In4Al2P3Sb3 [P3m1, No. 156], uniaxial strain ε = -0.8% along [11-20] by DFT (PBEsol) => strain energy 0.290 meV atom⁻¹, axial stress under uniaxial loading (tensile positive) -0.512 GPa
InTaO4 [Cmmm, No. 65] by r2SCAN meta-GGA => compression modulus 199 GPa [observed: InTaO4 (P2/c): bulk modulus = 179 GPa (powder, X-ray diffraction under pressure)]
ScRhAu2 [P4/mmm, No. 123], uniaxial strain ε = +3% along [110] by r2SCAN meta-GGA => near-Fermi-level density of states (DOS, window half-width ≈ 0.2 eV) 0.125 states/eV per atom, strain energy 4.248 meV atom⁻¹, axial stress under uniaxial loading (tensile positive) 2.989 GPa
B6NP5 [P3m1, No. 156] by PET-MAD-S 1.6 (machine-learned potential) => elastic modulus C44 146.4 GPa, νH 0.194, Vickers hardness HV from an empirical formula 21.30 GPa, longitudinal sound velocity vl (polycrystalline) 11.13 km s⁻¹, S-wave velocity of the polycrystalline material 6.857 km s⁻¹, θD^el 1020 K
Y6Ge3Se2S [C2/m, No. 12] by SOGGA => near-Fermi-level density of states (DOS, window half-width ≈ 0.4 eV) 0.298 states/eV per atom, E_mix (ref. Y2GeSe and Y2GeS, both R-3m) 4.092 meV atom⁻¹
HfTa3Pd2Sb6 [Fmm2, No. 42] by PET-MAD-S 1.6 (machine-learned potential) => compression modulus 123 GPa
Ga2Al2N3P [P3m1, No. 156] by r2SCAN meta-GGA => a 3.297 angstrom, unit-cell edge length c 10.85 angstrom, calculated density 4.332 g/cm^3, average nearest-neighbor distance 1.963 angstrom, shortest Ga nearest-neighbour distance 1.966 angstrom, largest Ga–ligand distance in the first coordination shell 2.197 angstrom
ScHf3Ta2 [P-62m] by rev-vdW-DF2 => E_form 0.15 eV per atom
RbCoSe2 [I-4m2] by OFR2 (remark: doubtful) => average electron speed at the Fermi level 3.105 10⁵ m/s
Na2TlInF6 [R3, No. 146], shear strain of +1.5% between the [0001] and [11-20] directions by DFT (PBEsol) => lowest ω_opt(Γ) (< 0 if imaginary) 51.30 cm-1, orientationally averaged electronic relative permittivity εr,∞ 2.483, orientationally averaged refractive index in the long-wavelength limit 1.576
ZnLaNi2As2 [P-3m1] by DFT (PBEsol) => near-Fermi-level density of states (DOS, window half-width ≈ 0.2 eV) 0.605 states/eV per atom, VRH shear modulus G 43.19 GPa, Hill-averaged Young's modulus 115.7 GPa, elastic modulus C11 210.2 GPa, elastic modulus C12 87.16 GPa, elastic modulus C13 77.67 GPa
SnGe3O6 [R3], at 0.5 GPa by HSE06 hybrid DFT => calculated lowest direct bandgap 4.293 eV
AlNH2 [P3m1, No. 156] by DD-RSH-CAM => calculated energy band gap 7.17 eV
MnCr2Se4 [P-1, No. 2], ε_biax = -1% in the (001) plane by HISS (remark: doubtful) => largest atomic spin magnetic moment 4.605 Bohr magnetons, strain energy 1.927 meV atom⁻¹, average in-plane stress (σxx + σyy)/2 (tensile > 0) -1.476 GPa
CuAg3In [Cm] by DFT (PBEsol) => compression modulus 113 GPa
PoGa2S4 [I4/m, No. 87], ε_biax = +3.6% in the (001) plane by r2SCAN meta-GGA => strain component in the direction normal to (001) -0.580 %
3R-Ta2CS2 by r2SCAN+D3(BJ) => lowest ω_opt(Γ) (< 0 if imaginary) 111.5 cm-1
AgScO2 [R-3m, No. 166] by DFT (PBEsol) (remark: without LO-TO splitting) => highest Γ-point phonon frequency 562 cm-1
Cs2PbS2O8 [R-3m, No. 166] by r2SCAN meta-GGA => a 5.714 angstrom, unit-cell edge length c 23.18 angstrom, calculated density 5.054 g/cm^3, average nearest-neighbor distance 1.793 angstrom
CuCrSe2 [R3m, No. 160], at 15 GPa by DFT-LDA => magnetic moment 0.70 μB per atom
Ga3AsSb2 [P-4m2] by r2SCAN meta-GGA (remark: without LO-TO splitting) => highest Γ-point phonon frequency 252 cm-1
ZrTi2AgN [P4/mmm, No. 123], uniaxial strain ε = -1% along [110] by HSE06 hybrid DFT => V/N 15.1 Å3/atom
ZnGeAs2 [Pna21] by DFT (PBEsol) => V/N 22.4 Å3/atom [observed: ZnGeAs2 (I-42d): volume = 22.40 Å³/atom (diffraction)]
Mg3CdSe4 [Cmmm, No. 65] by vdW-DF3-opt2 => calculated lowest direct bandgap 0.746 eV